Computed values

We ran DFT-PBEsol on trigonal CaMn2Sb2 (P-3m1, trigonal) (remark: doubtful: the gap is so narrow that the bands may be crossed or inverted) and found that its calculated lowest direct band-gap energy E_dir is 0.643 eV.

When trigonal MoSSe (P-3m1, trigonal) ((0001)-plane biaxial strain: -4.5%) is calculated with rev-vdW-DF2, the calculated lowest direct band-gap energy E_dir is 1.611 eV.

Experiment gives unstrained Ga0.5In0.5P (alloy, F-43m) a band gap of 1.9 eV (295 K). When CuAu-type Ga0.5In0.5P ((001)-plane biaxial strain: +1.6%) is calculated with GLLB-SC, the calculated lowest direct band-gap energy E_dir is 1.754 eV.

Measurements on CsSnCl1.5Br1.5 (alloy, Pm-3m) find a band gap of 2.26 eV (diffuse reflectance). We ran DFT (LDA) on tetragonal Br3Cl3Cs2Sn2 (P-4m2, tetragonal) and found that its calculated lowest direct band-gap energy E_dir is 0.423 eV.

We ran GLLB-SC on Cd2ZnS2Se (Imm2) (-2.4% biaxial strain in the (010) plane) and found that its calculated lowest direct band-gap energy E_dir is 1.836 eV.

When TiPBr (P-6m2) (-1.5% biaxial strain in the (0001) plane) is calculated with rVV10 (remark: doubtful: the gap is so narrow that the bands may be crossed or inverted), the calculated lowest direct band-gap energy E_dir is 0.289 eV.

We ran DFT-PBEsol on InAl5N6 (Cm) (-0.5% uniaxial strain along [100]) and found that its calculated lowest direct band-gap energy E_dir is 2.483 eV.

We ran DFT-PBE on rhombohedral C3GaInN6 (R3c, rhombohedral) and found that its calculated lowest direct band-gap energy E_dir is 2.086 eV.